Calculated properties

We ran HSE06@PBE on K5AgTe3 in P-62m (lattice parameters set to K5AgSe3 values) and found that its theoretical band-gap energy is 2.15 eV.

We ran DFT (PBEsol) on MnGeO3 ilmenite (+2.4% (0001) biaxial strain, out-of-plane dimension fixed) (remark: doubtful) and found that its theoretical band-gap energy is 0.81 eV.

We ran DFT (PBEsol) on CaMnSSe in R3m (remark: not the ground state) and found that its ρ is 4.149 g cm⁻³, its average nearest-neighbor distance is 2.678 Å, its cell length a is 3.892 Å, its c is 18.86 Å and its average Ca-site bond length (6 nearest neighbors) is 2.838 Å.

We ran DFT-LDA on TlGaSSe in P3m1 (remark: doubtful: the gap is so narrow that the bands may be crossed or inverted) and found that its theoretical band-gap energy is 0.05 eV.

When Ba2NF in P-3m1 ((0001) plane strained biaxially by +4.5%) is calculated with DFT (PBE), the harmonic mean of the directional hole effective masses is 2.970 m_e, the E_strained − E_unstrained is 30.83 meV/atom and the mean in-plane stress σ∥ (positive = tensile) is 4.497 GPa.

We ran DFT (PBEsol) on vacancy-ordered double perovskite Cs2PtI6 (lattice parameters set to Rb2PtI6 values) (remark: doubtful: the gap is so narrow that the bands may be inverted) and found that its harmonic mean of the directional hole effective masses is 0.700 m_e.

We ran r2SCAN meta-GGA on Mg3Sb2 in P-3m1 and found that its cell volume per atom is 26.2 Å³ per atom. Experiment gives it a volume of 26.18 Å³/atom (diffraction).

When Rh11PdNi2B6 in Cm is calculated with DFT (PBE), the net magnetization is 0.00 μB/atom.

When monoclinic KO3Cl in P21/m is calculated with HSE06 hybrid DFT, the theoretical direct band gap is 7.190 eV. As measured, KO3Cl (P21/m) has a band gap of 8.0 eV (reflection and photoemission yield spectra).

When rutile HfO2 is calculated with DFT (PBEsol), the theoretical direct band gap is 3.886 eV. In the lab, HfO2 (monoclinic, P21/c) shows a smallest direct gap of 5.61 eV (powder, 300 K, diffuse reflectance).

When TaAl in P-6m2 is calculated with DFT (PBE), the compression modulus is 155 GPa.

When a 2D sheet of CdSn5O6 is calculated with DFT (PBE) (remark: doubtful), the VBM depth below vacuum is 5.20 eV.

When Pb3S2Se in P-3m1 (under uniaxial strain of +1.5% in the [0001] direction) is calculated with DFT (PBE), the E_strained − E_unstrained is 0.961 meV/atom and the uniaxial tensile stress (negative in compression) is 0.777 GPa.

We ran DFT (PBEsol) on C15 HfNi2 and found that its ΔEf is -0.50 eV/atom.

We ran DFT (PBE) on ScSnSe2I in I-4m2 (under uniaxial strain of +2% in the [001] direction) and found that its mean lateral strain ε_lat is -0.581 %.

When a sheet of CoVS2Br2 (+1.5% biaxial strain in its plane) is calculated with RPBE, the theoretical band-gap energy is 0.00 eV.

When CSi3 in P-4m2 is calculated with DFT (PBEsol), the DOS within ~0.2 eV of EF is 0.147 states/eV per atom.

We ran DFT (PBEsol) on Ti2CO2 in I-4m2 (remark: without LO-TO splitting) and found that its highest optical phonon frequency at Γ is 727 cm^-1.

We ran DFT-LDA on SrCaSn2O6 in Imm2 and found that its theoretical band-gap energy is 2.35 eV.

We ran DFT (PBEsol) on YPdBi in F-43m (on the lattice of YNiBi) and found that its average nearest-neighbor distance is 2.769 Å and its average Pd-site bond length (8 nearest neighbors) is 2.769 Å.

We ran PET-OMat-S (machine-learned potential) on In2Y3Al3N8 in Pm and found that its compression modulus is 130 GPa.

We ran LAK on MgCdS2 in P3m1 and found that its theoretical band-gap energy is 2.91 eV.

We ran DFT (PBEsol) on Ag9InSnSb in P4mm (+2.4% uniaxial strain along [110]) and found that its DOS within ~0.4 eV of EF is 0.312 states/eV per atom.

When Ba2CaWS6 in I4/m is calculated with DFT (PBEsol), the cell length a is 6.877 Å, the c is 10.24 Å, the ρ is 4.737 g cm⁻³, the average nearest-neighbor distance is 2.553 Å, the shortest S nearest-neighbour distance is 2.357 Å and the longest S–X distance (X = first-shell neighbor) is 2.402 Å.